DFT results

Q: What does r2SCAN give for Sr2TiIrO6 [C2/m]?
A: The average Ti-site bond length (6 nearest neighbors) is 1.944 Å.

Q: What does HSE06 give for iridium zinc silicide (Ir4Zn3Si) [I4/mmm]?
A: The theoretical energy gap is 0.00 eV.

Q: What does HSE06 give for Ti4PbC2Se [P-6m2] (fixed Zr4PbC2Se cell)?
A: The theoretical energy gap is 0.00 eV.

Task: estimate the r2SCAN result for Ta2Nb2MoP5 [P-6m2] (P-6m2 order with 0% unlike pairs).
Answer: formation energy per atom -0.97 eV/atom

Task: estimate the r2SCAN result for Zn8SeTe7 [Pmm2].
Answer: hole effective mass (harmonic mean over directions) 0.231 m0, G_VRH 25.67 GPa, E_VRH 66.01 GPa, polycrystalline Poisson's ratio ν (Hill average) 0.285 and aggregate compressional wave velocity V_P 3.914 km/s

Task: estimate the PBEsol result for Pb3Cd2S3Te2 [R3m] (ε = +3% along [1-100], all other strain components zero).
Answer: conduction-band effective mass 0.24 m0

Q: What does r2SCAN give for magnesium zinc oxide (MgZnO2) [R-3m]?
A: The formation energy per atom is -2.30 eV/atom.

Task: estimate the r2SCAN result for lead cadmium telluride (Pb3CdTe4) [P-43m].
Answer: conduction-band effective mass 0.24 m0

Task: estimate the BEEF-vdW result for Y2Co3NiSi4 [C222].
Answer: N(E) within ~0.2 eV of E_F 0.705 states/eV per atom

Q: What does LDA give for CsMnSb [P4/nmm] (on the lattice of RbMnSb)?
A: The maximum spin magnetic moment on a single atom is 3.524 μB, the MAE (positive for easy axis) is 0.151 meV atom⁻¹, the K_u is 0.815 MJ/m³ and the orbital moment of the most magnetic element is 0.054 μB.
In experiments on unstrained CsMnSb (P4/nmm), the ordered moment is 4.31 μB (for Mn, at 10 K, by neutron diffraction).

Q: What does HSE06 give for manganese nickel phosphide (MnNiP) [P4/nmm]?
A: The theoretical energy gap is 0.00 eV.

Q: What does TM give for L12 Pd3Sn [Pm-3m] (-3% (001) biaxial strain, out-of-plane dimension fixed)?
A: The theoretical energy gap is 0.00 eV.

Task: estimate the LDA result for Ba3Cr2O8 [R-3m] (+1.5% biaxial strain in the (10-10) plane).
Answer: N(E) within ~0.4 eV of E_F 0.405 states/eV per atom, degree of spin polarisation around E_F 92.28 %, maximum spin magnetic moment on a single atom 0.839 μB, E(ε) − E(0) 3.148 meV atom⁻¹ and average in-plane stress (σ_xx + σ_yy)/2 (tensile > 0) 2.203 GPa

Task: estimate the PBEsol result for scandium zirconium phosphide (ScZrP2) [R-3m].
Answer: formation energy per atom -1.52 eV/atom

Task: estimate the HLE17 result for PdSiSe3 [C2/m].
Answer: theoretical energy gap 1.19 eV

Task: estimate the r2SCAN result for In3N2As [I4/mmm].
Answer: V/N 16.4 Å^3/atom

Task: estimate the SevenNet-l3i5 (machine-learned potential) result for intermetallic Cr2Rh3 [I4/mmm].
Answer: V/N 13.5 Å^3/atom

Task: estimate the r2SCAN result for Zr2VCu3 [P4/mmm].
Answer: V/N 15.6 Å^3/atom

Q: What does TASK give for Cu2HPSe4 [P1]?
A: The hole effective mass (harmonic mean over directions) is 0.353 m0.

Task: estimate the MS1 result for V3WCN2 [Imm2] (+2.4% (010) biaxial strain).
Answer: N(E) within ~0.2 eV of E_F 0.595 states/eV per atom

Task: estimate the PBEsol result for Ba4CaTe5 [R-3m].
Answer: formation energy per atom -1.75 eV/atom

Task: estimate the PBEsol result for intermetallic Rh5Cu2 [Immm] (uniaxially strained by +2.4% along [001]).
Answer: E(ε) − E(0) 6.023 meV atom⁻¹ and uniaxial stress (tension positive) 6.044 GPa

Q: What does PBEsol give for yttrium nickel selenide (Y5NiSe4) [I4/m] (+1.6% (001) biaxial strain)?
A: The theoretical energy gap is 0.00 eV.

Q: What does optB88-vdW give for intermetallic Ni6ZnPb [P-6m2]?
A: The magnetic moment is 0.12 μ_B/atom.

Task: estimate the WC result for mercury telluride (HgTe) [F-43m].
Answer: V/N 34.8 Å^3/atom
In experiments on HgTe (F-43m), the volume is 33.70 Å³/atom (diffraction).

Task: estimate the PBEsol result for CsAlAsH [P3m1] (+1.6% biaxial strain in the (0001) plane).
Answer: hole effective mass (harmonic mean over directions) 1.558 m0, E(ε) − E(0) 3.322 meV atom⁻¹ and average in-plane stress (σ_xx + σ_yy)/2 (tensile > 0) 1.355 GPa

Q: What does r2SCAN+rVV10 give for niobium tin platinum telluride (NbSnPtTe6) [R3] (+2% (0001) biaxial strain, out-of-plane dimension fixed)?
A: The N(E) within ~0.2 eV of E_F is 0.432 states/eV per atom, the E(ε) − E(0) is 7.541 meV atom⁻¹ and the average in-plane stress (σ_xx + σ_yy)/2 (tensile > 0) is 2.024 GPa.

Task: estimate the SevenNet-0 (machine-learned potential) result for intermetallic MoIrCo6 [P4/mmm].
Answer: V/N 11.6 Å^3/atom

Q: What does r2SCAN give for yttrium niobium germanide (YNbGe) [I4/mmm]?
A: The theoretical energy gap is 0.00 eV.

Task: estimate the LAK result for PNbO4 [C2/c].
Answer: photon energy at which the absorption coefficient reaches 10 μm⁻¹ 3.244 eV, optical reflectivity at a wavelength of 589 nm 14.96 %, index of refraction at 589 nm 2.261, extinction coefficient at 589 nm 0.000, index of refraction at 193 nm 2.088 and extinction coefficient at 193 nm 1.125

Q: What does r2SCAN give for intermetallic Fe2In3 [P-3m1] (+2% (0001) biaxial strain)?
A: The V/N is 19.9 Å^3/atom.

Task: estimate the rVV10 result for Pb7SiC4 [P3m1] (at 8 gigapascals).
Answer: N(E) within ~0.4 eV of E_F 0.345 states/eV per atom